Simulation summary

| Crystal | Space group | Case | measured | Theory | Volume per atom [Å³/atom] |
|---|---|---|---|---|---|
| Nb3Sn | Pm-3m, No. 221 | at 1.5 GPa | Nb3Sn (Pm-3n) at ambient pressure: volume = 18.42 Å³/atom (diffraction) | PET-MAD-S 1.6 (machine-learned potential) | 19 |
| Li2NbBiO6 | R3, No. 146 | - | - | SevenNet-l3i5 (machine-learned potential) | 12 |